- TeBr2 (tellurium(II) bromide) (P42/mnm, no. 136): r2SCAN+D3(BJ) directionally averaged hole effective mass (harmonic mean) 1.065 mₑ
- ordered InP0.2As0.8 (I-4m2, no. 119), +3% uniaxial strain along [110], other dimensions held: r²SCAN nearest-neighbor distance averaged over all atoms 2.649 Å, d_min(As–first shell) 2.664 Å, longest As–X distance (X = first-shell neighbor) 2.667 Å
- PtNi3Ge2Si2 (Pm, no. 6): r²SCAN cell volume per atom 13.4 Å³/atom
- NbP2 (niobium diphosphide) (I4/mmm, no. 139): vdW-DF-cx DOS near EF (about ±0.2 eV) 0.395 states/eV per atom, average band velocity magnitude at EF 8.343 10⁵ m/s
- HfNCl (R-3m), +0.5% biaxial strain in the (0001) plane: PBE+D3(BJ) lattice parameter a 3.582 Å, length of lattice vector c 27.46 Å, density ρ 7.443 g/cm^3, nearest-neighbor distance averaged over all atoms 2.322 Å, d_min(Cl–first shell) 2.738 Å, longest Cl–X distance (X = first-shell neighbor) 3.043 Å; vs measured: unstrained HfNCl (beta (SmSI-type), R-3m): a = 3.58, c = 27.71 Å (hexagonal setting, powder XRD)
- LaPd5 (P6/mmm, no. 191): r²SCAN (remark: doubtful: the average over energy may be far from the value at the Fermi level itself, and can even change the other way) DOS near EF (about ±0.2 eV) 0.754 states/eV per atom
- ReCoNiAl (P4mm, no. 99), on the lattice of FeCoNiAl: PBEsol nearest-neighbor distance averaged over all atoms 2.412 Å, mean bond length between the Re site and its 14 nearest neighbours 2.644 Å
- In2AlN3 (P-3m1, no. 164): PBEsol cell volume per atom 11.1 Å³/atom
- GeS2 (germanium disulphide), two-dimensional crystal, +0.8% biaxial strain in its plane: HSE06 EA 4.03 eV
- hexagonal diamond Si (P63/mmc), +2.4% uniaxial strain along [0001], other dimensions held: PBEsol lowest ω_opt(Γ) (< 0 if imaginary) 104.7 1/cm
- V2InC (P63/mmc, no. 194), -1.5% biaxial strain in the (0001) plane: PBEsol DOS near EF (about ±0.2 eV) 0.607 states/eV per atom, strain energy per atom 6.669 meV atom⁻¹, direction-averaged in-plane stress σip (positive for tension) -5.616 GPa
- WC-type NbN (P-6m2): revPBE E_form -1.02 eV per atom; vs measured: NbN (hexagonal): formation enthalpy -56.8 kcal/mol
- ordered Mo0.25W0.75S2 (Imm2, no. 44), +2.4% uniaxial strain along [001], other dimensions held: PET-OMAD-S+D3(BJ) (machine-learned potential) strain energy per atom 7.203 meV atom⁻¹, uniaxial stress σ (positive in tension) 5.756 GPa
- TiW (Pm-3m): PW91 (remark: doubtful: it includes the strain energy of another functional's geometry) E_form 0.08 eV per atom
- CaCdIn10 (P6/mmm, no. 191): r2SCAN+rVV10 (remark: doubtful) DOS near EF (about ±0.4 eV) 0.398 states/eV per atom
- ZnSiN2 (zinc silicon nitride) (R3m, no. 160): PET-OMat-S+D3(BJ) (machine-learned potential) bulk modulus B 175 GPa
- MgSiO3 (magnesium metasilicate) (C2/m, no. 12): MACE-MPA-0 (machine-learned potential) isotropic shear modulus μ (Hill approximation) 57.35 GPa, Young's modulus (Voigt–Reuss–Hill average) 154.6 GPa, isotropic Poisson ratio (VRH) 0.348, polycrystalline P-wave velocity 8.348 km s⁻¹, vt (polycrystal) 4.028 km s⁻¹, Debye characteristic temperature from elastic data 638.0 K; vs measured: MgSiO3 (Pbca): Debye temperature 732 K (single crystal, from elastic constants, mean sound speed from measured single-crystal elastic constants); MgSiO3 (enstatite, orthorhombic pyroxene): shear modulus 75.7 GPa (298 K, isotropic average); MgSiO3 (orthorhombic): Poisson's ratio 0.216 (single crystal, 298 K, Hill average from single-crystal elastic constants, Brillouin scattering); MgSiO3 (perovskite, Pnma): longitudinal speed of sound 11.1 km/s (298 K), transverse speed of sound 6.69 km/s (298 K); MgSiO3 (phase not stated): Young's modulus 90 GPa (ceramic)
- MnFe6Co (P4/mmm, no. 123), P4/mmm order with 100% unlike pairs: PBEsol DOS near EF (about ±0.4 eV) 1.026 states/eV per atom, spin polarisation of the electronic states near the Fermi level 25.74 %, largest single-site spin moment (m_max) 2.340 μB
- Fe3Co2Mn (P4/mmm, no. 123): PET-OMat-S (machine-learned potential) (remark: without LO-TO splitting) highest phonon wavenumber at q = 0 (without LO–TO splitting) 287 1/cm
- SnGeSi4O12 (C2, no. 5), -1.6% biaxial strain in the (001) plane: PBEsol (remark: doubtful) directionally averaged hole effective mass (harmonic mean) 4.118 mₑ
- CaHfV2O8 (I-4m2): PBE+U cell volume per atom 12.9 Å³/atom
- ordered W0.75Mo0.25Te2 (P-6m2, no. 187), +3% biaxial strain in the (0001) plane: LDA (VWN) calculated energy gap 0.47 eV
- Fe4N (tetrairon mononitride) (Pm-3m, no. 221): PBEsol bulk modulus B 158 GPa; vs measured: bulk modulus 144.4 GPa (cubic, powder, 300 K, synchrotron XRD in diamond anvil cell)
- TaSiCSn (Pmm2): PBEsol DOS near EF (about ±0.2 eV) 0.555 states/eV per atom, average band velocity magnitude at EF 3.747 10⁵ m/s
- Au2ZnSnSe4 (Ama2, no. 40): PET-OMAD-S (machine-learned potential) ω_max(Γ) of the simulation cell 228.9 1/cm, energy per atom referenced to the I-4 atomic arrangement 44.48 meV atom⁻¹
- GeSi5C5Sn (P3m1): MACE-MPA-0 (machine-learned potential) lowest ω_opt(Γ) (< 0 if imaginary) 66.55 1/cm
- CdCuF3 (P2/m, no. 10): PET-MAD-S 1.6 (machine-learned potential) E_form -1.85 eV per atom
- ScAl3C3 (P63/mmc), +0.5% uniaxial strain along [0001]: r²SCAN strain energy per atom 0.257 meV atom⁻¹, uniaxial stress σ (positive in tension) 1.545 GPa
- SrCu2O2 (I41/amd, no. 141), +3% biaxial strain in the (001) plane: rigid-ion Morse (force field) (remark: doubtful: it relaxed to a cell whose proportions differ from the given one's by over 8%) cell volume per atom 14.3 Å³/atom
- InMnO3 (P63/mmc), -1.6% biaxial strain in the (0001) plane: PBEsol (remark: not the ground state) out-of-plane strain normal to (0001) 1.448 %
- SnBi2P2I2 (R3m, no. 160), at 3 GPa: PBE+D3(BJ) lattice parameter a 3.859 Å, length of lattice vector c 43.52 Å, density ρ 7.567 g/cm^3, nearest-neighbor distance averaged over all atoms 2.889 Å, d_min(Bi–first shell) 2.674 Å, longest Bi–X distance (X = first-shell neighbor) 3.327 Å
- PbSi (P63mc): PBE (remark: doubtful) DOS near EF (about ±0.2 eV) 0.074 states/eV per atom